DFT results

Within DFT (PBEsol), MgWO4 in P21/c is found to have a bulk modulus of 16 GPa. Experimentally, MgWO4 (wolframite, P2/c) has a bulk modulus of 160 GPa (powder, high-pressure x-ray diffraction). Within PET-OMAD-S (machine-learned potential), LaMgSi in I41md is found to have a bulk modulus of 61 GPa.